Calculated properties

- NaZr6Ta3Nb6N12S6 [P-62m]: DFT-r2SCAN magnetization M 0.0 Bohr magnetons per atom
- Mn₂O₃ (manganese oxide) [R3̄]: r2SCAN+U average volume per atom 10 Å³/atom; vs experiment: Mn2O3 (Ia-3): volume 10.44 Å³/atom (diffraction)
- HfRe3N6 [P63/mcm]: DFT-r2SCAN ρ 11.99 g/cm^3, ΔE vs. competing phases -67 meV/atom, E_coh per atom 6.32 eV atom⁻¹, DOS(EF) 0.35 per eV per atom
- Ba₂₄Zr₃TcO₃₁Cl [P4mm]: DFT-r2SCAN average volume per atom 21 Å³/atom
- ε-LiVO(PO₄): r2SCAN+U formation enthalpy -2.6 eV atom⁻¹
- Sr₂₃Si₈XeO₄₀ [P4]: DFT-r2SCAN ρ 4.81 g/cm^3, ΔE vs. competing phases 49 meV/atom, E_coh per atom 5.77 eV atom⁻¹
- Ba-Mg-Pt-Cu compound Ba₂Mg₁₄Pt₈Cu₂₁ [P3̄m1]: DFT-r2SCAN calculated band gap Eg 0.0 eV
- sphalerite-type CdSe, neutral missing Se atom: r2SCAN+rVV10 vacancy-induced change in total magnetic moment 0.00 μB
- Ta₆Ru₆SiTe₂₃ [Cm]: DFT-r2SCAN average volume per atom 28 Å³/atom
- Sr7ZnMn16F48 [P-31m]: DFT-HSE06 magnetization M 0.0 Bohr magnetons per atom
- CsPd₅SnTe₂ (cesium palladium tin telluride) [P4/mmm]: r2SCAN+rVV10 formation enthalpy -0.6 eV atom⁻¹
- Zr₃InC (zirconium indium carbide) [Pm3̄m]: DFT-r2SCAN ρ 6.98 g/cm^3, ΔE vs. competing phases 37 meV/atom, E_coh per atom 6.06 eV atom⁻¹, DOS(EF) 0.45 per eV per atom
- AcRhSi₃ (actinium rhodium silicide) [Cmmm], (1 1 1) surface: DFT-r2SCAN work function 3.7 eV
- BaGa₄Se₇ (barium gallium selenide) [Pmn2₁]: r2SCAN+rVV10 compression modulus 34 GPa
- Sb₁₀F₂₉ [Cm]: DFT-HSE06 calculated band gap Eg 3.3 eV
- Sc₄C₂SbF₂ [P6₃/mmc]: DFT-r2SCAN average volume per atom 15 Å³/atom
- Ti₂VN₃ (titanium vanadium nitride) [Pnma]: DFT-r2SCAN magnetization M 0.0 Bohr magnetons per atom
- KNb₈P₄Se₈ [P6̄m2]: r2SCAN+rVV10 ρ 5.39 g/cm^3, ΔE vs. competing phases 15 meV/atom, E_coh per atom 5.42 eV atom⁻¹, DOS(EF) 0.54 per eV per atom
- Fe-Co-Al compound FeCo₄Al₃ [Im3̄m]: DFT-r2SCAN E(lowest non-FM order) − E(FM) 52 meV per magnetic atom
- Cr₂MnC₂ (chromium manganese carbide) [Cmcm]: DFT-r2SCAN magnetization M 0.0 Bohr magnetons per atom
- Sc₇GaN₇ (scandium gallium nitride) [P4/mmm]: DFT-r2SCAN (remark: the magnetic order is undecided) maximum atomic magnetic moment μ_max 0.07 μB, saturation magnetisation μ_0M_s 0.02 T, Fermi-level spin polarization magnitude 9 %
- Sr₁₆PdTi₁₅O₄₈ (strontium palladium titanium oxide) [Fm3̄m]: DFT-HSE06 average volume per atom 12 Å³/atom
- HfCoSi (hafnium cobalt silicide) [Pnma]: DFT-r2SCAN magnetization M 0.3 Bohr magnetons per atom
- Sr2Zn3In5 [Ibam], (120) surface: DFT-r2SCAN work function 3.8 eV
- Fe-Pd compound FePd [P4/nmm], neutral missing Fe atom: DFT-r2SCAN vacancy-induced change in total magnetic moment -2.98 μB
- KLa₃PdPtTe₃ [P3̄m1]: r2SCAN+rVV10 shear modulus 14 GPa, Young's modulus of elasticity 38 GPa
- CsAgHfSe₃ (cesium silver hafnium selenide) [Cmcm]: r2SCAN+rVV10 compression modulus 38 GPa
- ordered Hg₀.₂₅Cd₀.₇₅S [P4̄3m]: r2SCAN+rVV10 ρ 5.49 g/cm^3, ΔE vs. competing phases 15 meV/atom, E_coh per atom 2.76 eV atom⁻¹
- Ga₂GeSiSe₂(112̄0) surface [R3m]: r2SCAN+rVV10 E_surf 1.0 J m⁻²
- Mg₄Al₆O₁₃ (magnesium aluminum oxide) [I4̄3m]: DFT-r2SCAN formation enthalpy -3.1 eV atom⁻¹
- GaAsO4 [C2221]: DFT-HSE06 calculated band gap Eg 5.4 eV
- ScGa3O6 [Cm]: DFT-r2SCAN calculated band gap Eg 3.5 eV